Crystal & Space group & System & Theory & Result & experiment \\
\hline
ReO3-type iron(III) fluoride & Pm$\bar{3}$m, #221 & under biaxial strain of +1.6% in the (001) plane & DFT (PBEsol) & largest on-site spin moment 3.914 Bohr magnetons; strain energy 5.181 meV/atom; average in-plane stress (tensile positive) 3.670 GPa & unstrained FeF3 (Fd-3m): ordered moment = 3.32 μB (for Fe, by neutron scattering) \\
cubic perovskite cesium magnesium fluoride & - & ε_[111] = +3%, uniaxial & PBE+D3(BJ) & orientationally averaged effective hole mass (harmonic average) 1.352 m₀; strain energy 4.379 meV/atom; uniaxial stress (+ tensile, − compressive) 3.461 GPa & - \\
HNaO$_4$SiZn & P2$_1$2$_1$2$_1$, #19 & biaxially strained by +2.25% in the (100) plane, cell otherwise fixed & HSE06@PBE & calculated direct band gap 5.302 eV & - \\
CNTi$_2$ & Pmmn, #59 & - & DFT (r2SCAN) & volume 9.8 A^3/atom & - \\
Mn$_2$O$_7$Pb$_4$ & Cmce, #64 & - & DFT (r2SCAN) & largest on-site spin moment 3.700 Bohr magnetons & - \\
strontium stannate & Imma, #74 & under biaxial strain of +0.75% in the (001) plane & TPSS & calculated band gap 1.70 eV & unstrained SrSnO3 (Pnma): band gap = 3.9 eV (powder, 295 K, UV-Vis-NIR reflectance) \\
YErV2O8 & I-4 & +3% biaxial strain in the (001) plane & DFT (PBEsol) & volume 11.9 A^3/atom & - \\
lanthanum tantalate & P$\bar{4}$m2, #115 & - & AM05 & volume 12.3 A^3/atom & LaTaO4 (Cmc21): volume = 13.72 Å³/atom (diffraction) \\